Simulation summary

gamma-CuBr [F-43m], (110) surface, 15.8 Å film
functional: PW91
remark: doubtful: the cells may differ in a second way, such as a distortion that only some of them made, so their differences needn't come from the stated change
surface energy per unit area: 0.02 J/m^2

hexagonal La2Be3As4 [P-6m2]
functional: DFT-PBEsol
mean atomic volume: 23.6 A^3/atom

hexagonal SnSSe [P63mc], isolated sheet, number of layers: 4
functional: DFT (LDA)
remark: doubtful
ionization energy: 6.50 eV

Sn3PbS2Se2, sheet
functional: DFT-HSE06
remark: doubtful
E_vac − E_CBM: 2.74 eV

MnP [Pnma], (001) surface, 11.6 Å film
functional: DFT-r2SCAN
DOS near EF (about ±0.2 eV): 0.589 states/eV per atom
spin polarisation in the vicinity of the Fermi level: -16.74 %
maximum site-projected spin moment: 2.510 μ_B

Bi4Te3 [C2/m]
functional: PBE+D3(BJ)
cell parameter a: 7.702 angstrom
lattice parameter b: 4.442 angstrom
c lattice constant: 14.11 angstrom
D_calc: 8.531 g/cc
mean NN distance: 3.100 angstrom
average distance from Te to its 3 nearest neighbors: 3.136 angstrom
experimental value: Bi4Te3 (pilsenite, R-3m): density = 8.45 g/cm³

trigonal AlB2P2As [P3m1]
functional: PBE+D3(BJ)
calculated band gap: 0.47 eV

orthorhombic TaTiSi4 (110) [F222], slab thickness = 4.2 Å
functional: DFT-PBEsol
remark: doubtful: it includes the strain energy of another functional's geometry
surface energy per unit area: 2.28 J/m^2

cubic zirconium oxysulfide (001), slab thickness = 11.3 Å
functional: DFT (LDA)
calculated band gap: 1.83 eV

wolframite-type indium tantalate
functional: DFT-PBE
calculated widest DOS gap near the Fermi level EF: 3.510 eV
calculated E_gap (HOMO-LUMO): 3.510 eV

CsCl-type SiCo [Pm-3m], (110) surface, 9.8 Å film
functional: DFT-r2SCAN
total magnetic moment per atom: 0.37 μB per atom

orthorhombic LaSb2As3 [Amm2], (10-10) biaxial strain ε∥ = +1.5%, ordered-cell indexing
functional: DFT (LDA)
DOS near EF (about ±0.4 eV): 0.430 states/eV per atom

tetragonal ordered Mg0.5Zn0.5O [P4/mmm], antimony at the magnesium position (Sb_Mg), sublattice concentration 1/8
functional: PET-OMat-S (machine-learned potential)
substitution energy: 6.45 eV

ZrC [R3m], neutral Zr interstitial, 28-atom cell, C-rich
functional: rev-vdW-DF2
defect formation enthalpy ΔHf: 3.83 eV

SnSi3O8 [Cmmm], N substituting for O (next to 2 Si and 1 Sn), 3.12% N
functional: DFT (LDA)
net magnetic moment of the simulation cell (spin only): 1 μ_B

monoclinic InScSi2O7 [C2], nitrogen at the oxygen position (N_O) (site 3 of 4), sublattice concentration 1/21
functional: DFT-PBE
net magnetic moment of the simulation cell (spin only): 1 μ_B
maximum site-projected spin moment: 0.768 μ_B

trigonal Zn3CdMg2S6 [P3m1], neutral vacancy on the sulfur sublattice (V_S) (site 6 of 6), 36 atoms per supercell
functional: PBE0@PBE
calculated widest DOS gap near the Fermi level EF: 3.093 eV
calculated E_gap (HOMO-LUMO): 3.093 eV

α-NaFeO2-type potassium bismuth sulfide (11-20), slab thickness = 8.2 Å
functional: PBE0@PBE
calculated band gap: 3.42 eV
experimental value: bulk KBiS2 (R-3m): band gap = 1.55 eV (powder, diffuse reflectance)

monoclinic ordered CaAs2.5P0.5 [Cm]
functional: TPSS
remark: doubtful: it includes the strain energy of another functional's geometry
mixing energy relative to CaAs3 and CaP3 in the C2/m structure: 11.00 meV/atom

zincblende indium(III) antimonide (110), slab thickness = 14.1 Å
functional: HSEsol
ionization energy: 4.97 eV
experimental value: ionisation energy = 4.77 eV (single crystal, (110) face, 300 K, p-type, 5e14 cm-3, photoelectric emission)

hexagonal Ag2ScNaAs2 [P-62m]
functional: PET-MAD-S 1.6 (machine-learned potential)
E_f: -0.63 eV atom⁻¹

AlIn2Ga3Sb6 [P31m]
functional: PET-OMAD-S (machine-learned potential)
longitudinal sound velocity vl (polycrystalline): 3.723 km/s
transverse sound velocity vt of the polycrystalline aggregate: 2.042 km/s
Debye temperature derived from elastic moduli: 216.7 K

tetragonal ordered Sn0.75Si0.25 [P-4m2]
functional: DFT-PBE
DOS near EF (about ±0.4 eV): 0.073 states/eV per atom

trigonal TiZrHfN3 (11-20) [P3m1], slab thickness = 4.7 Å
functional: optB88-vdW
remark: doubtful: it includes the strain energy of another functional's geometry
surface energy per unit area: 3.04 J/m^2

TiTaC2 [P2/m]
functional: DFT-r2SCAN
calculated band gap: 0.00 eV

rutile titania (100) [P42/mnm], slab thickness = 4.6 Å
functional: rSCAN
ionization energy: 8.46 eV
experimental value: TiO2 (P42/mnm): ionisation energy = 8 eV ((110) face)

orthorhombic TiGeSi (110) [F222], slab thickness = 4.2 Å
functional: DFT (LDA)
remark: doubtful: it includes the strain energy of another functional's geometry
surface energy per unit area: 2.03 J/m^2

monoclinic ordered Ge0.5Si2.5N4 [Pm], sulfur at the nitrogen position (S_N) (site 6 of 8), sublattice concentration 1/24
functional: PBE+D3(BJ)
remark: doubtful: it includes the strain energy of another functional's geometry
substitution energy: 4.75 eV

Mo2S3Se [P3m1], neutral Mo vacancy (next to 6 S), 24-atom cell, from the pure elements
functional: DFT-PBE
remark: doubtful: it includes the strain energy of another functional's geometry
defect formation enthalpy ΔHf: 6.57 eV

romarchite (stannous oxide), isolated sheet, number of layers: 2
functional: DFT (LDA)
cleavage energy Ecl: 0.60 J/m^2

trigonal Al5InN6 [P3m1], germanium at the aluminum position (Ge_Al) (site 1 of 5), sublattice concentration 1/20
functional: DFT-PBEsol
cell parameter a: 3.172 angstrom
c lattice constant: 15.55 angstrom
avg. dopant–NN distance (4 neighbors): 1.898 angstrom
volume change per atom: 0.390 %

monoclinic HfO2 [P21/c], (010) surface, 10.4 Å film
functional: DFT-PBEsol
remark: doubtful: it includes the strain energy of another functional's geometry
surface energy per unit area: 2.93 J/m^2